Calculated properties

compound  space group  method  remark  result  measured
FeIrAl2  P4/mmm  r²SCAN  -  highest magnetic moment on any atom 2.24 μ_B; magnetisation μ0M 0.00 T; magnitude of the spin polarization at the Fermi level 0.00 %; ferromagnetic stabilization energy relative to the lowest competing magnetic order -31 meV per magnetic atom  -
CuTiF6  P-1  r2SCAN+U+rVV10  -  highest magnetic moment on any atom 0.83 μ_B; magnetisation μ0M 0.00 T; ferromagnetic stabilization energy relative to the lowest competing magnetic order -1 meV per magnetic atom  -
Mn2TiO6  P-31m  r²SCAN  -  highest magnetic moment on any atom 2.41 μ_B; magnetisation μ0M 0.00 T; ferromagnetic stabilization energy relative to the lowest competing magnetic order -20 meV per magnetic atom  -
Ag24MnP24S23  P1  r²SCAN  the magnetic order is undecided  highest magnetic moment on any atom 4.10 μ_B; magnetisation μ0M 0.04 T; ferromagnetic stabilization energy relative to the lowest competing magnetic order 0.0 meV per magnetic atom  -
Ag16Cd7FeSi8O32  C2  r²SCAN  the magnetic order is undecided  highest magnetic moment on any atom 3.46 μ_B; magnetisation μ0M 0.05 T; ferromagnetic stabilization energy relative to the lowest competing magnetic order -4 meV per magnetic atom  -
GdMnGe  P4/nmm  r²SCAN  -  highest magnetic moment on any atom 7.31 μ_B; magnetisation μ0M 1.49 T; magnitude of the spin polarization at the Fermi level 6 %; ferromagnetic stabilization energy relative to the lowest competing magnetic order -117 meV per magnetic atom  -
MnSb3C8N8H20F24  P1  r2SCAN+rVV10  -  highest magnetic moment on any atom 1.71 μ_B; magnetisation μ0M 0.00 T; ferromagnetic stabilization energy relative to the lowest competing magnetic order -6 meV per magnetic atom  -
LaMg3Mn2O8  Amm2  r²SCAN  the magnetic order is undecided  highest magnetic moment on any atom 2.90 μ_B; magnetisation μ0M 0.52 T; magnitude of the spin polarization at the Fermi level 100 %; ferromagnetic stabilization energy relative to the lowest competing magnetic order 1 meV per magnetic atom  -
ScTaGe  P4/nmm  r²SCAN  -  highest magnetic moment on any atom 0.25 μ_B; magnetisation μ0M 0.12 T; magnitude of the spin polarization at the Fermi level 24 %; ferromagnetic stabilization energy relative to the lowest competing magnetic order 7 meV per magnetic atom  -
double perovskite La2NiTiO6  -  r2SCAN+U+rVV10  -  highest magnetic moment on any atom 1.69 μ_B; magnetisation μ0M 0.00 T; ferromagnetic stabilization energy relative to the lowest competing magnetic order -6 meV per magnetic atom  ordered moment 2.05 μB (for Ni, 1.5 K, neutron powder diffraction)
NiAl24B7N32  P1  r²SCAN  the magnetic order is undecided  highest magnetic moment on any atom 1.60 μ_B; magnetisation μ0M 0.06 T; ferromagnetic stabilization energy relative to the lowest competing magnetic order 0.0 meV per magnetic atom  -
Zn2NiTa2O8  C2/c  r2SCAN+U  the magnetic order is undecided  highest magnetic moment on any atom 1.72 μ_B; magnetisation μ0M 0.16 T; ferromagnetic stabilization energy relative to the lowest competing magnetic order 0.0 meV per magnetic atom  -